Crystal	Symmetry	Case	Functional	Remark	Result	experiment
tetragonal TaIr₄Al₅	P4/mmm	Zr atom occupying a Ta lattice site, 1 out of 4	r2SCAN	-	a 2.960 angstrom; c lattice constant 16.14 angstrom; avg. dopant–NN distance (12 neighbors) 2.920 angstrom; ΔV/V (per-atom volumes) 0.805 %	-
monoclinic Mo₂SeTe₃	C2/m	-	r2SCAN+rVV10	-	a 28.55 angstrom; b lattice parameter 3.485 angstrom; c lattice constant 6.030 angstrom; crystallographic density Dx 7.374 g cm⁻³; mean NN distance 2.629 angstrom; angle between the a and c axes of the conventional cell 101.2 °	-
IrCo2AgAl4	R-3m	-	r2SCAN	-	a 4.182 angstrom; c lattice constant 20.64 angstrom; crystallographic density Dx 8.379 g cm⁻³; mean NN distance 2.507 angstrom; minimum nearest-neighbour distance 2.480 angstrom	-
trigonal TiMoS₃Te	P3m1	-	r2SCAN+D3(BJ)	-	a 3.323 angstrom; c lattice constant 25.31 angstrom	-
LiMoS2	P-1	Se substituting for S (site 3 of 4), 1 in 24	r2SCAN	-	a 6.279 angstrom; b lattice parameter 6.654 angstrom; c lattice constant 6.790 angstrom; avg. dopant–NN distance (6 neighbors) 2.595 angstrom; ΔV/V (per-atom volumes) 0.668 %	-
PbO2	Pnma	Al substituting for Pb, 1 in 8	r2SCAN	-	a 8.192 angstrom; b lattice parameter 3.430 angstrom; c lattice constant 5.577 angstrom; avg. dopant–NN distance (7 neighbors) 2.101 angstrom; ΔV/V (per-atom volumes) -2.220 %	-
hexagonal Mg₃PtAl₃Ge₂	P6̄2m	-	r2SCAN	-	a 6.744 angstrom; c lattice constant 4.000 angstrom	-
tetragonal Ag₅PO₄Se	P4/nmm	Sb atom occupying a P lattice site, 1 out of 4	r2SCAN	-	a 6.959 angstrom; c lattice constant 7.296 angstrom; avg. dopant–NN distance (4 neighbors) 1.885 angstrom; ΔV/V (per-atom volumes) 2.666 %	-
Ba2RuFeO6	Fm-3m	-	PBEsol	not the ground state	a 7.937 angstrom	-
rhombohedral RbNa₂Au₃Bi₂	R3̄m	-	r2SCAN	doubtful: the k-mesh, or the interpolation on it, may be too coarse	a 5.874 angstrom; c lattice constant 23.41 angstrom	-
delta-lithium aluminum oxide	-	Hg atom occupying an Al lattice site, 1 out of 10	HSE06	-	a 3.942 angstrom; c lattice constant 8.445 angstrom; avg. dopant–NN distance (6 neighbors) 2.174 angstrom; ΔV/V (per-atom volumes) 5.830 %	-
FeAgCuO4	C2/c	Na substituting for Ag, 1 in 4	PBEsol	-	a 7.934 angstrom; b lattice parameter 9.679 angstrom; c lattice constant 5.600 angstrom; avg. dopant–NN distance (4 neighbors) 2.170 angstrom; ΔV/V (per-atom volumes) -0.124 %	-
trigonal WMoCrC₃	P3m1	-	r2SCAN	-	a 2.860 angstrom; c lattice constant 8.231 angstrom	-
γ-magnesium orthogermanate	-	Ag atom occupying a Mg lattice site, 1 out of 16	r2SCAN	-	a 8.289 angstrom; avg. dopant–NN distance (6 neighbors) 2.229 angstrom; ΔV/V (per-atom volumes) 1.509 %	-
tetragonal ScRu₂Ge₂	I4/mmm	Ga atom occupying a Ge lattice site, doped with 25% gallium	r2SCAN	-	a 4.217 angstrom; c lattice constant 9.522 angstrom; avg. dopant–NN distance (5 neighbors) 2.432 angstrom; ΔV/V (per-atom volumes) 0.610 %	-
WO3	P4/nmm	Fe substituting for W, 12.5% Fe	r2SCAN	-	a 5.297 angstrom; c lattice constant 3.917 angstrom; avg. dopant–NN distance (5 neighbors) 1.803 angstrom; ΔV/V (per-atom volumes) -1.958 %	-
B-tantala	-	-	HSE06	-	a 12.81 angstrom; b lattice parameter 4.874 angstrom; c lattice constant 5.539 angstrom; angle between the a and c axes of the conventional cell 103.5 °	a = 12.785, b = 4.854, c = 5.528 Å (X-ray powder diffraction, on the paper's own axes)
orthorhombic La₄Pt₃Ni	Pmm2	-	r2SCAN	-	a 3.979 angstrom; b lattice parameter 4.497 angstrom; c lattice constant 11.07 angstrom	-
tetragonal YRuGa₅	P4/mmm	Co atom occupying a Ru lattice site, 1 out of 4	r2SCAN	-	a 4.259 angstrom; c lattice constant 6.851 angstrom; avg. dopant–NN distance (8 neighbors) 2.453 angstrom; ΔV/V (per-atom volumes) -1.424 %	-
cubic ScAu₂Zn	Fm3̄m	Nb atom occupying a Sc lattice site, doped with 25% niobium	r2SCAN	-	a 6.509 angstrom; avg. dopant–NN distance (8 neighbors) 2.783 angstrom; ΔV/V (per-atom volumes) -0.798 %	-
rhombohedral RbNaHg₂Br₆	R3̄	In atom occupying a Hg lattice site, 1 out of 8	PBEsol	-	a 7.176 angstrom; c lattice constant 24.77 angstrom; avg. dopant–NN distance (6 neighbors) 2.706 angstrom; ΔV/V (per-atom volumes) 1.380 %	-
trigonal Y₂RhGa₆	P3̄	-	r2SCAN	-	a 5.778 angstrom; c lattice constant 5.672 angstrom	-
hexagonal W₃Se₂Te₄	P6̄m2	Cl atom occupying a Te lattice site (site 1 of 2), 1 out of 16	r2SCAN+rVV10	-	a 3.432 angstrom; c lattice constant 21.54 angstrom; avg. dopant–NN distance (3 neighbors) 2.501 angstrom; ΔV/V (per-atom volumes) -1.120 %	-
Pt2PdSi4	R-3m	-	r2SCAN	-	a 3.855 angstrom; c lattice constant 25.96 angstrom	-
NiAs-type PtSn	P6₃/mmc	-	r2SCAN	-	a 4.136 angstrom; c lattice constant 5.478 angstrom	a = 4.1, c = 5.42 Å (NiAs type)
hexagonal Ru₂IrCo	P6̄m2	Ni atom occupying an Ir lattice site, doped with 12.5% nickel	PBEsol	-	a 2.662 angstrom; c lattice constant 16.59 angstrom; avg. dopant–NN distance (12 neighbors) 2.648 angstrom; ΔV/V (per-atom volumes) -0.885 %	-
ε-titanium monoxide	-	-	r2SCAN	-	a 4.979 angstrom; c lattice constant 2.867 angstrom	a = 4.994, c = 2.877 Å (single crystal, X-ray diffraction)
tetragonal Al₂NP	P4̄m2	-	r2SCAN	-	a 3.481 angstrom; c lattice constant 4.886 angstrom	-
monoclinic AlSeAt	C2/m	Te atom occupying a Se lattice site, 1 out of 12	r2SCAN+D3(BJ)	-	a 15.12 angstrom; b lattice parameter 3.977 angstrom; c lattice constant 7.229 angstrom; avg. dopant–NN distance (3 neighbors) 2.656 angstrom; ΔV/V (per-atom volumes) 1.232 %	-
K2H2MnOF5	P21/m	N substituting for O, 1 in 4	HSE06	not the ground state	a 6.043 angstrom; b lattice parameter 8.157 angstrom; c lattice constant 6.444 angstrom; avg. dopant–NN distance (2 neighbors) 1.029 angstrom; ΔV/V (per-atom volumes) 0.391 %	-
tetragonal RuSn₂	I4/mcm	Pd atom occupying a Ru lattice site, 1 out of 8	r2SCAN	-	a 6.410 angstrom; c lattice constant 5.755 angstrom; avg. dopant–NN distance (10 neighbors) 2.852 angstrom; ΔV/V (per-atom volumes) 0.650 %	-
hexagonal Ti₅Sn₃	P6₃/mcm	Cd atom occupying a Sn lattice site, 1 out of 12	r2SCAN	-	a 8.034 angstrom; c lattice constant 5.421 angstrom; avg. dopant–NN distance (11 neighbors) 2.913 angstrom; ΔV/V (per-atom volumes) -0.225 %	-